Calculated properties

crystal	space group	theory	volume per atom [Å³/atom]	expt.
Fe2TiGa	Fm-3m	r2SCAN	13.2	volume 12.54 Å³/atom (diffraction)
monoclinic GaTe	#12	HSE06	33.5	volume 29.94 Å³/atom (diffraction)
Y13N15	P4/nmm	r2SCAN	15.2	-
magnesium gallium tin arsenide (MgGa2SnAs4)	#121	r2SCAN+rVV10	24.8	-